* Pb₇S₂Se₂Te₃ in R3̄m: DFT-HSE06 theoretical smallest valence-to-conduction band gap at the same k-point 0.964 eV
* ordered ZnAlSi₀.₅Ge₀.₅O₄F in C2: DD-PBE0 theoretical smallest valence-to-conduction band gap at the same k-point 6.695 eV
* CaPdO₃ in P6₃/mmc, P = 4 GPa: DD-r²SCANH theoretical smallest valence-to-conduction band gap at the same k-point 3.638 eV
* C₂₆H₁₆O₂ in P2₁/c: vdW-DF2 theoretical smallest valence-to-conduction band gap at the same k-point 1.953 eV
* C₆H₄BrNO in P2₁, P = 2 GPa: DD-RSH-CAM theoretical smallest valence-to-conduction band gap at the same k-point 3.962 eV
* CsRbH2 in P4/mmm, -1.2% biaxial strain in the (110) plane: DFT-r2SCAN theoretical smallest valence-to-conduction band gap at the same k-point 3.332 eV
* ordered Rb₀.₅K₀.₅Cu₂Cl₂I in Pm, under biaxial strain of +1.5% in the (100) plane: DFT-HSE06 theoretical smallest valence-to-conduction band gap at the same k-point 3.438 eV, strain energy 0.137 meV/atom, direction-averaged in-plane stress σip (positive for tension) 0.143 GPa
* Sr3NbN3 in Cmcm: TASK theoretical smallest valence-to-conduction band gap at the same k-point 1.930 eV
* Cs2O8IBr in I-4m2: DFT-HSE06 theoretical smallest valence-to-conduction band gap at the same k-point 4.833 eV
* ordered ZrMo₁.₅W₀.₅O₈ in P1: DFT-HSE06 theoretical smallest valence-to-conduction band gap at the same k-point 4.476 eV
* tetragonal zircon BiVO4 in I41/amd, +2.25% uniaxial strain along [001]: DFT-r2SCAN theoretical smallest valence-to-conduction band gap at the same k-point 2.823 eV
* ordered Ba₀.₅Sr₀.₅TiO₃ in Pmm2: GW (G₀W₀@PBE) theoretical smallest valence-to-conduction band gap at the same k-point 4.080 eV [lab value: Ba0.5Sr0.5TiO3 (alloy, Pm-3m): smallest direct gap 3.96 eV (film, optical transmittance)]
* zinc silicon phosphide in Pna2₁, uniaxial strain ε = +1.5% along [100]: MS2 theoretical smallest valence-to-conduction band gap at the same k-point 2.045 eV [lab value: unstrained ZnSiP2 (chalcopyrite, I-42d): smallest direct gap 2.96 eV (298 K, at Gamma)]
* SnFBr in P2₁/m: DFT-HSE06 theoretical smallest valence-to-conduction band gap at the same k-point 3.020 eV, mh* (harmonic average over directions) 0.466 m_e
* epsilon-iron monosilicide: PBE0 theoretical smallest valence-to-conduction band gap at the same k-point 1.972 eV [lab value: smallest direct gap 0.07 eV (cubic FeSi (B20), single crystal, 7 K, spectroscopic ellipsometry)]
* MgAg2GeTe4 in I-42m: rSCAN theoretical smallest valence-to-conduction band gap at the same k-point 0.331 eV
* Ag7Zr6F31 in R-3, -1% uniaxial strain along [11-20]: evGW0@r²SCAN theoretical smallest valence-to-conduction band gap at the same k-point 6.301 eV
* C₁₂H₈AgN₅Se₃ in C2: HSEsol theoretical smallest valence-to-conduction band gap at the same k-point 1.281 eV
* SrPbTeO₆ in P312: DFT (LDA) theoretical smallest valence-to-conduction band gap at the same k-point 1.881 eV
* ZnAl₄As₄S in R3m: M05 theoretical smallest valence-to-conduction band gap at the same k-point 3.103 eV
* C₅H₄N₂O₂ in P2₁/m, under uniaxial strain of -3% in the [010] direction, other dimensions fixed: DFT (LDA) theoretical smallest valence-to-conduction band gap at the same k-point 2.663 eV
* MgSn₃O₄ in P4mm: rev-vdW-DF2 theoretical smallest valence-to-conduction band gap at the same k-point 1.314 eV
* GaAl₅As₆ in Pmm2, P = 2 GPa: DFT-HSE06 theoretical smallest valence-to-conduction band gap at the same k-point 2.062 eV
* Nb₂Ir₂GaBi in I4̄2d, fixed Nb₂Co₂GaBi cell: DFT-HSE06 theoretical smallest valence-to-conduction band gap at the same k-point 1.053 eV, GH 94.43 GPa, Young's modulus (Voigt–Reuss–Hill average) 259.6 GPa, single-crystal elastic constant C11 456.3 GPa, single-crystal elastic constant C12 290.4 GPa, single-crystal elastic constant C13 290.3 GPa